Task: estimate the r²SCAN+rVV10 result for MoO3 (Cmcm).
Answer: volume per atom 12.3 Å³/atom
In the lab, MoO3 (Pnma) shows a volume of 12.69 Å³/atom (diffraction).

Q: What does r²SCAN+U give for a (110)-oriented FeMnO6Si2 surface (C2/c) (O-terminated, with Mn beneath, from the bulk band edges)?
A: The electron affinity (EA) is 3.15 eV.

Task: estimate the r²SCAN+rVV10 with HSE06 band edges result for interstitial H in BaMg5Bi4 (P-3m1) (in the growth that favours it most).
Answer: ΔE_f(q = +1) with the Fermi energy at the VBM 1.36 eV and ΔE_f(q = -1) with the Fermi energy at the VBM 2.13 eV

Task: estimate the r²SCAN+rVV10 result for the (001) surface of C14H14Cl2N4Pb (P2/c) (ending in H over C, NH, C (out of CCl), 2 H, CH, C, H, C, H, CN, C, C, CN, H, C, H, C, CH, 2 H, CCl, NH, C, H, Pb, H, C, NH, CCl and 2 H, from the bulk band edges).
Answer: electron affinity (EA) 3.88 eV

Task: estimate the HSE06 result for a substitutional Cl impurity at the O site in GaO4V (Cmcm) (site (0, 0.24, 0.03), multiplicity 8, Wyckoff letter f).
Answer: E(0/+) - E_VBM 2.48 eV and donor ionization energy (0/+) 2.28 eV

Q: What does r²SCAN with HSE06 band edges give for a substitutional Cl impurity at the C site in B4C (Cm) (Wyck. 2a, frac. coords. 0.57 0 0.92) (remark: further charges may be stable)?
A: The E(2+/3+) - E_VBM is 0.67 eV, the E_CBM - E(2+/3+) is 3.13 eV, the E(+/2+) - E_VBM is 1.29 eV, the E_CBM - E(+/2+) is 2.51 eV, the E(0/+) - E_VBM is 2.21 eV and the donor ionization energy (0/+) is 1.59 eV.

Task: estimate the r²SCAN with HSE06 band edges result for a substitutional Sr impurity at the C site in 4H-CSi (2a site (0, 0, 0.19), most favorable growth conditions for the defect) (remark: further charges may be stable).
Answer: ΔE_f(q = +4) with the Fermi energy at the VBM 5.99 eV, ΔE_f(q = +3) with the Fermi energy at the VBM 6.60 eV, ΔE_f(q = +2) with the Fermi energy at the VBM 8.24 eV, ΔE_f(q = +1) with the Fermi energy at the VBM 10.26 eV, ΔE_f(q = 0) with the Fermi energy at the VBM 13.15 eV and ΔE_f(q = -1) with the Fermi energy at the VBM 15.78 eV

Task: estimate the r²SCAN+rVV10 with HSE06 band edges result for a Li vacancy in Li2C6H4O8S2·2H2O (P-1) (atomic chemical potentials pinned by the products of host decomposition) (remark: further charges may be stable).
Answer: ΔE_f(q = -1) with the Fermi energy at the VBM 2.58 eV

Q: What does r2SCAN give for a (10-10)-oriented MnNb3Se6 surface (P6322) (Nb2Se4-terminated, with MnNb2Se4 beneath and, on the other side, MnNb2Se4-terminated, with MnNb2Se4 beneath)?
A: The average surface energy is 1.14 J/m² and the mean direction-averaged surface stress (tensile positive) is -0.1 N/m.

Task: estimate the r2SCAN result for the (10-11) surface of Zr6CO (R32) (ending in half a plane of Zr over C, Zr, Zr and Zr).
Answer: work function φ 3.17 eV

Q: What does r²SCAN+U give for a (010)-oriented Fe2GeO5 surface (P-1) (Fe2O4-terminated, with FeGe2O4 beneath)?
A: The atom-projected moment m of the Fe atoms closest to the surface is 3.77 Bohr magnetons.

Task: estimate the r2SCAN result for an isolated Ir impurity in SbScSe (P4/nmm) (remark: it replaces Sb; with a chemical potential of 0.0 eV for the replaced atom).
Answer: solution enthalpy referenced to the pure solute element 0.05 eV

Task: estimate the r2SCAN result for a (101)-oriented AuCuSn surface (I4/mmm) (Cu-terminated, with Sn beneath).
Answer: work function φ 4.38 eV

Task: estimate the r²SCAN+U result for the (010) surface of Y2V2O7 (P-1) (ending in O over O and YV).
Answer: atom-projected moment m of the V atoms closest to the surface 1.30 Bohr magnetons

Task: estimate the r²SCAN+rVV10 result for NbS4Ta (Pm).
Answer: energy per unit area required to peel a layer from the bulk 22.0 meV/Å^2, exfoliation energy E_exf 71 meV/atom and monolayer ionization potential 6.25 eV

Q: What does r²SCAN with HSE06 band edges give for a substitutional Si impurity at the Al site in Al4O8Ti (C2/m) (Wyckoff position 4i (0.46, 0, 0.29)) (remark: further charges may be stable; Its formation energy is below zero at every Fermi level, so either the crystal takes up this defect in bulk, or a competing phase that would limit it isn't listed)?
A: The E(0/+) - E_VBM is 3.17 eV and the donor ionization energy (0/+) is 1.01 eV.

Task: estimate the r2SCAN result for a (102)-oriented AgAuS4 surface (P2/c) (terminated by 2 S, with AgAu beneath).
Answer: directionally averaged tensile surface stress 0.3 N/m

Task: estimate the r²SCAN with HSE06 band edges result for a substitutional La impurity at the Ba site in Ba3CaSi2 (Ibam) (Wyck. 4a, frac. coords. 0 0 0.25) (remark: further charges may be stable).
Answer: E(0/+) - E_VBM 0.34 eV and donor ionization energy (0/+) 0.00 eV

Task: estimate the r²SCAN with HSE06 band edges result for a substitutional Fe impurity at the Zn site in AlPSeZn (R3m) (remark: further charges may be stable).
Answer: number of unpaired electrons in the +1 charge state 5, number of unpaired electrons in the 0 charge state 4 and number of unpaired electrons in the -1 charge state 3

Q: What does r²SCAN+rVV10 with HSE06 band edges give for Li on Mg's site in YMgAlSe4 (Imma) (remark: further charges may be stable)?
A: The acceptor ionization energy (-/0) is 0.41 eV and the E_CBM - E(-/0) is 0.99 eV.

Task: estimate the r2SCAN result for a substitutional Au dopant neighboring a substitutional S dopant in diamond cubic Si.
Answer: E_bind ((Au_Si-S_Si)^+ formed from Au_Si^0 + S_Si^+, energy released on pairing) 1.61 eV, E_bind ((Au_Si-S_Si)^0 formed from Au_Si^- + S_Si^+, energy released on pairing) 1.78 eV and E_bind ((Au_Si-S_Si)^- formed from Au_Si^- + S_Si^0, energy released on pairing) 1.60 eV

Task: estimate the r²SCAN with HSE06 band edges result for a substitutional N impurity at the Se site in Ag2Se3Si (P21/c) (at (0.34, 0.18, 0.02), Wyckoff 4e, for the growth condition that minimizes the defect's E_f).
Answer: ΔE_f(q = 0) with the Fermi energy at the VBM 2.32 eV and ΔE_f(q = -1) with the Fermi energy at the VBM 2.45 eV

Q: What does r²SCAN with HSE06 band edges give for an interstitial H atom in scheelite-type O4SiZr?
A: The E(-/+) - E_VBM is 4.62 eV and the E_CBM - E(-/+) is 1.36 eV.

Q: What does r2SCAN give for the (103) surface of SrAu2Ge2 (I4/mmm) (ending in Au over Ge)?
A: The work function φ is 4.00 eV.